MACE-MPA-0 (machine-learned potential) predicts that Sc₂TaNbO₈ in C2 has a volume of 11.4 Å³ per atom. revTPSS predicts that TiSiGe in C2/m (+2.4% biaxial strain parallel to (001)) (remark: doubtful: the result may have an error that comes from the set-up or the analysis) has a volume of 15.0 Å³ per atom. PET-OMAD-S (machine-learned potential) predicts that MoRu₁₁ in R32 (under uniaxial strain of +0.5% in the [11̄00] direction) has a volume of 13.5 Å³ per atom. PBE+D3(BJ) gives Ca₃Ga₂O₅Cl₂ in I4/mmm (under uniaxial strain of +1% in the [110] direction) a volume of 14.2 Å³ per atom. SevenNet-l3i5 (machine-learned potential) gives In3P2As in P3m1 (-1.5% biaxial strain in the (0001) plane) a volume of 26.9 Å³ per atom. GGA-PBEsol predicts that In₃GaTe₂Se₂ in C2 (+0.75% biaxial strain parallel to (010)) has a volume of 28.0 Å³ per atom. GGA-PBEsol predicts that C54-TiSi₂ has a volume of 13.8 Å³ per atom. In experiments on it, the volume is 14.14 Å³/atom (diffraction). GGA-PBEsol predicts that SiGe in Ama2 has a volume of 21.3 Å³ per atom. r2SCAN+SOC gives InBSb2 in P3m1 a volume of 26.0 Å³ per atom. GGA-PBEsol gives rosiaite-type PbSb₂O₆ (+0.8% biaxial strain parallel to (101̄0)) a volume of 14.8 Å³ per atom. In the lab, unstrained PbSb2O6 (P-31m) shows a volume of 14.49 Å³/atom (diffraction). r2SCAN meta-GGA gives ZnTe2O5 in Pbcn a volume of 14.7 Å³ per atom. PET-OMat-S (machine-learned potential) gives L10 PtZn a volume of 14.6 Å³ per atom. Experiment gives PtZn (P4/mmm) a volume of 14.40 Å³/atom (diffraction). CHGNet 0.3.0 (machine-learned potential) gives half-Heusler ScPtSb a volume of 22.0 Å³ per atom. MACE-MPA-0+D3(BJ) (machine-learned potential) predicts that cubic SrTiO₃ has a volume of 12.0 Å³ per atom. As measured, SrTiO3 (Pm-3m) has a volume of 11.91 Å³/atom (diffraction). PW91 predicts that Ni₂Cu₅ in C2/m (-1% biaxial strain parallel to (001)) has a volume of 11.4 Å³ per atom. r2SCAN+rVV10 gives Ag₂Nb₃S₆Te in Amm2 a volume of 19.6 Å³ per atom. PBE+D3(BJ) predicts that W₂S₃Te in P3m1 has a volume of 18.9 Å³ per atom. PBE+D3(BJ) gives VReS₂Se₂ in P3m1 a volume of 17.4 Å³ per atom. GGA-PBE predicts that HfTi₂Nb₂N₅ in R3m (under uniaxial strain of -2% in the [0001] direction) has a volume of 10.4 Å³ per atom. PET-OMat-S+D3(BJ) (machine-learned potential) gives Al₃PAs₂ in P6₃mc a volume of 21.9 Å³ per atom. PET-OMat-S (machine-learned potential) gives Ni3Cu in Cmmm a volume of 11.0 Å³ per atom. vdW-DF-C09 predicts that InAlN2 in P3m1 has a volume of 13.2 Å³ per atom. r2SCAN meta-GGA predicts that NaCuI₂ in R3̄m has a volume of 27.9 Å³ per atom. PET-MAD-S 1.6 (machine-learned potential) gives NbVGa₆ in C2/m a volume of 15.0 Å³ per atom.